Simulation summary

Bi2 O6 Ru1 V1 (P4/mmm, #123), under 8 GPa by PBEsol → lattice constant a 5.384 Å, lattice constant c 3.922 Å, density 9.727 g/cm³, mean distance to the nearest neighbour 2.058 Å, shortest distance from Bi to its first shell of neighbours 2.692 Å, longest distance from Bi to its first shell of neighbours 2.733 Å
Ba1 F4 Pb1 (P4/nmm, #129) by PET-MAD-S 1.6+D3(BJ) (machine-learned potential) → lowest optical phonon at the zone centre (negative if imaginary) 30.14 cm⁻¹
Co2 Ni1 Si6 (Immm, #71) by r²SCAN → density of states within about 0.2 eV of the Fermi level 0.222 states/eV per atom
Br6 K2 Se1 (Fm-3m, #225) by PBEsol → volume 31 Å³ per atom [measured: volume = 30.91 Å³/atom (diffraction)]
Co2 Fe1 Li3 O6 (C2/m, #12) by PBE+U → largest spin moment on one atom 4.270 μB
Cd1 Sn1 Zn2 (F-43m, #216) by MACE-MPA-0 (machine-learned potential) → volume 21 Å³ per atom
Mo1 O12 W3 (P4, #75), ε_[001] = +1%, uniaxial by PBEsol → energy relative to the unstrained cell 0.555 meV/atom, uniaxial stress, positive in tension 1.526 GPa
Cu6 Pb1 Sn1 (Pmm2, #25) by PBEsol → density 10.17 g/cm³, mean distance to the nearest neighbour 2.582 Å, lattice constant a 4.237 Å, lattice constant b 5.529 Å, lattice constant c 4.931 Å, mean distance from the Pb site to its 12 nearest neighbours 2.816 Å
Ga1 In1 Sb2 (P3m1, #156), [11-20]–[1-100] shear strain: +3% by LDA (remark: without LO-TO splitting) → top optical phonon 215 cm⁻¹
Al2 Ga1 In1 N4 (P-42m, #111), [110]–[001] shear strain: +6.75% by PBE+D3(BJ) → calculated band gap 1.8 eV
Fe1 O3 Sb1 (R3m, #160) by PBEsol (remark: not the ground state) → energy of formation -1.2 eV per atom
Lu2MoN2O2 (P-6m2) by PBEsol → volume 13 Å³ per atom
C1 Li1 (Immm, #71), biaxial ε∥ = -2%, (001) plane by MACE-MPA-0 (machine-learned potential) → volume 11 Å³ per atom [measured: unstrained C1 Li1 (Immm): volume = 11.99 Å³/atom (diffraction)]
Au3CdSn (P3m1) by SevenNet-0 (machine-learned potential) → volume 22 Å³ per atom
Co3 Ir1 Si4 (R3, #146) by PBE → volume 12 Å³ per atom
Li1 Na1 Nb2 O6 (R3, #146), biaxial ε∥ = +1%, (0001) plane by PBE → energy relative to the unstrained cell 1.086 meV/atom, mean in-plane stress, positive in tension 1.779 GPa
hcp Ru (P63/mmc), +1% biaxial strain in the (0001) plane, other dimensions held by GFN1-xTB (tight binding) (remark: without LO-TO splitting) → top optical phonon 192 cm⁻¹
Pt1 S4 Zr1 (P2/m, #10), ε_[010] = +1.5%, uniaxial by PBE+D3(BJ) → lattice constant a 5.578 Å, lattice constant b 3.662 Å, lattice constant c 5.808 Å, density 5.811 g/cm³, mean distance to the nearest neighbour 2.454 Å, shortest distance from Zr to its first shell of neighbours 2.541 Å
O2 Si1 (P6_422, #181) by PET-OMAD-S (machine-learned potential) → volume 14 Å³ per atom [measured: volume = 13.23 Å³/atom (diffraction)]
Al1 Fe1 La2 O6 (P4/mmm, #123) by PBE → density of states within about 0.2 eV of the Fermi level 0.257 states/eV per atom, spin polarisation near the Fermi level -57.95 %
Al1 As8 Ga7 (P3m1, #156) by HSE06@PBE → calculated band gap 1.3 eV
N2 Ta1 V1 (P3m1, #156), ε_[0001] = -2%, uniaxial by r²SCAN → mean transverse strain 0.455 %
As1 Ga1 In1 N1 (P3m1, #156) by PET-MAD-S 1.6 (machine-learned potential) → bulk modulus 78 GPa
Br2 Cu1 (P-3m1, #164) by rev-vdW-DF2 → density 5.323 g/cm³, mean distance to the nearest neighbour 2.579 Å, lattice constant a 3.699 Å, lattice constant c 5.880 Å, mean distance from the Cu site to its 6 nearest neighbours 2.579 Å [measured: Br2 Cu1 (monoclinic, C2/m): density = 4.77 g/cm³]